{"formula": "CsEr₃Se₅", "sg": "#62", "xc": "r2SCAN+rVV10 shifted to the HSE06 gap", "refractive index along the a axis at 589 nm": 2.57, "refractive index along the b axis at 589 nm": 2.61, "n_c(589 nm)": 2.51}
{"formula": "Na₃CePu₂S₆", "sg": "#12", "xc": "r2SCAN shifted to the HSE06 gap", "refractive index at 589 nm approximately along c*": 2.07, "refractive index n at 4° from [100] (λ = 589 nm)": 2.33, "refractive index along the b axis at 589 nm": 2.37}
{"formula": "SrDy₂Al₂O₇", "sg": "#139", "xc": "r2SCAN shifted to the HSE06 gap", "ordinary index n_o at 589 nm (E ⊥ c)": 1.92, "n_c(589 nm)": 1.94}
{"formula": "Sr₃PdGa₁₀O₂₀", "sg": "#12", "xc": "r2SCAN shifted to the HSE06 gap", "n(589 nm) for E ⊥ bc": 1.85, "refractive index along the b axis at 589 nm": 1.89, "n_c(589 nm)": 1.93}
{"formula": "CdScIO₆", "sg": "#163", "xc": "r2SCAN shifted to the HSE06 gap", "ordinary index n_o at 589 nm (E ⊥ c)": 2.00, "n_c(589 nm)": 1.91}
{"formula": "CsNdS₂", "sg": "#166", "xc": "r2SCAN+rVV10 shifted to the HSE06 gap", "ordinary index n_o at 589 nm (E ⊥ c)": 2.31, "n_c(589 nm)": 2.22}
{"formula": "CsBaAsS4", "sg": "Pnma", "xc": "r2SCAN+rVV10 shifted to the HSE06 gap", "refractive index along the a axis at 589 nm": 2.16, "refractive index along the b axis at 589 nm": 2.24, "n_c(589 nm)": 2.20}
{"formula": "Na₃Ag(CO₃)₂", "sg": "#12", "xc": "r2SCAN shifted to the HSE06 gap", "principal refractive index at 589 nm (axis inclined 42° to c)": 1.53, "refractive index n at 25° from [100] (λ = 589 nm)": 1.68, "refractive index along the b axis at 589 nm": 1.71}
{"formula": "NbVCl6", "sg": "P-31m", "xc": "r2SCAN+U+rVV10 shifted to the HSE06 gap", "ordinary index n_o at 589 nm (E ⊥ c)": 2.00, "n_c(589 nm)": 2.63}
{"formula": "Na₂PbAt₄", "sg": "#65", "xc": "r2SCAN shifted to the HSE06 gap with spin–orbit coupling", "refractive index along the a axis at 589 nm": 2.98, "refractive index along the b axis at 589 nm": 2.93, "n_c(589 nm)": 3.71}
{"formula": "C₃₂H₄₀Cl₄N₂Pd", "sg": "#2", "xc": "r2SCAN+rVV10 shifted to the HSE06 gap", "index of refraction at 44° to the b-axis for a wavelength of 589 nm": 1.70, "refractive index n at 20° from [100] (λ = 589 nm)": 1.80, "refractive index at 589 nm approximately along c*": 1.84}
{"formula": "Li2B2Se5", "sg": "C2/c", "xc": "r2SCAN shifted to the HSE06 gap", "refractive index n at 30° from [100] (λ = 589 nm)": 2.47, "principal refractive index at 589 nm (axis inclined 50° to c)": 2.83, "refractive index along the b axis at 589 nm": 2.87}
{"formula": "C₈H₁₂ClNO₆", "sg": "#2", "xc": "r2SCAN+rVV10 shifted to the HSE06 gap", "index of refraction at 39° to the b-axis for a wavelength of 589 nm": 1.57, "refractive index n at 24° from [100] (λ = 589 nm)": 1.79, "principal refractive index at 589 nm (axis inclined 19° to c)": 1.84}
{"formula": "PdCrSbO6", "sg": "P42nm", "xc": "r2SCAN+U shifted to the HSE06 gap", "ordinary index n_o at 589 nm (E ⊥ c)": 2.61, "n_c(589 nm)": 2.80}
{"formula": "Ca₄BiSbI₂", "sg": "#10", "xc": "r2SCAN shifted to the HSE06 gap with spin–orbit coupling", "n(589 nm) for E ⊥ bc": 2.91, "refractive index along the b axis at 589 nm": 3.15, "n_c(589 nm)": 3.17}
{"formula": "Cs3Pr2YSe6", "sg": "C2/m", "xc": "r2SCAN+rVV10 shifted to the HSE06 gap", "n(589 nm, E ⊥ ab)": 2.35, "refractive index along the b axis at 589 nm": 2.47, "refractive index along the a axis at 589 nm": 2.47}
{"formula": "wadeite (K₂ZrSi₃O₉)", "xc": "r2SCAN shifted to the HSE06 gap", "ordinary index n_o at 589 nm (E ⊥ c)": 1.63, "n_c(589 nm)": 1.66, "lab value": "refractive index 1.627 (wadeite, single crystal, at 589 nm, in the basal plane, natural mineral, minor Ti and Na), refractive index 1.653 (wadeite, at 589 nm, along c)"}
{"formula": "Tl4BiCl7", "sg": "C2/m", "xc": "r2SCAN shifted to the HSE06 gap with spin–orbit coupling", "principal refractive index at 589 nm (axis inclined 26° to c)": 2.27, "refractive index n at 40° from [100] (λ = 589 nm)": 2.36, "refractive index along the b axis at 589 nm": 2.82}
{"formula": "rorisite (CaClF)", "xc": "r2SCAN shifted to the HSE06 gap", "ordinary index n_o at 589 nm (E ⊥ c)": 1.73, "n_c(589 nm)": 1.70, "lab value": "refractive index 1.668 (at 589 nm, in the basal plane), refractive index 1.635 (rorisite, at 589 nm, along c)"}
{"formula": "RbMgSn", "sg": "C2/m", "xc": "r2SCAN shifted to the HSE06 gap", "principal refractive index at 589 nm (axis inclined 17° to c)": 3.73, "refractive index n at 23° from [100] (λ = 589 nm)": 4.26, "refractive index along the b axis at 589 nm": 4.08}
{"formula": "LiMoP₂O₇", "sg": "#4", "xc": "r2SCAN+U shifted to the HSE06 gap", "principal refractive index at 589 nm (axis inclined 40° to c)": 1.70, "refractive index n at 21° from [100] (λ = 589 nm)": 1.72, "refractive index along the b axis at 589 nm": 1.72}
{"formula": "Cs₂PtAs₂S₆", "sg": "#147", "xc": "r2SCAN+rVV10 shifted to the HSE06 gap", "ordinary index n_o at 589 nm (E ⊥ c)": 3.09, "n_c(589 nm)": 2.55}
{"formula": "K₂CuTaSe₄", "sg": "#70", "xc": "r2SCAN+rVV10 shifted to the HSE06 gap", "refractive index along the a axis at 589 nm": 2.59, "refractive index along the b axis at 589 nm": 2.43, "n_c(589 nm)": 2.35}
{"formula": "Mg2NF", "sg": "I41/amd", "xc": "r2SCAN shifted to the HSE06 gap", "ordinary index n_o at 589 nm (E ⊥ c)": 1.84, "n_c(589 nm)": 1.89}
{"formula": "Sr₃Al₂Bi₄", "sg": "#15", "xc": "r2SCAN shifted to the HSE06 gap with spin–orbit coupling", "refractive index n at 30° from [100] (λ = 589 nm)": 3.82, "principal refractive index at 589 nm (axis inclined 29° to c)": 3.99, "refractive index along the b axis at 589 nm": 4.10}
{"formula": "ZnPtF₆", "sg": "#148", "xc": "r2SCAN shifted to the HSE06 gap", "ordinary index n_o at 589 nm (E ⊥ c)": 1.75, "n_c(589 nm)": 1.77}
{"formula": "Ba₃MnRu₂O₉", "sg": "#164", "xc": "r2SCAN+U shifted to the HSE06 gap", "ordinary index n_o at 589 nm (E ⊥ c)": 3.24, "n_c(589 nm)": 3.37}
{"formula": "BaPbSi₂O₆", "sg": "#63", "xc": "r2SCAN shifted to the HSE06 gap with spin–orbit coupling", "refractive index along the a axis at 589 nm": 1.82, "refractive index along the b axis at 589 nm": 1.78, "n_c(589 nm)": 1.82}
{"formula": "ordered VI₁.₅Br₀.₅", "sg": "#12", "xc": "r2SCAN+U+rVV10 shifted to the HSE06 gap", "n(589 nm) for E ⊥ bc": 2.11, "n_c(589 nm)": 2.19, "refractive index along the b axis at 589 nm": 2.19}
{"formula": "SnNbF₆", "sg": "#12", "xc": "r2SCAN shifted to the HSE06 gap", "principal refractive index at 589 nm (axis inclined 27° to c)": 1.63, "refractive index along the b axis at 589 nm": 1.66, "refractive index n at 57° from [100] (λ = 589 nm)": 1.68}
{"formula": "Na₃LiZr₃Se₈", "sg": "#166", "xc": "r2SCAN shifted to the HSE06 gap", "ordinary index n_o at 589 nm (E ⊥ c)": 3.41, "n_c(589 nm)": 2.81}
{"formula": "KSrCoBr₅", "sg": "#15", "xc": "r2SCAN+U+rVV10 shifted to the HSE06 gap", "refractive index at 589 nm nearly normal to the bc plane": 1.72, "refractive index along the b axis at 589 nm": 1.73, "principal refractive index at 589 nm (axis inclined 4° to c)": 1.73}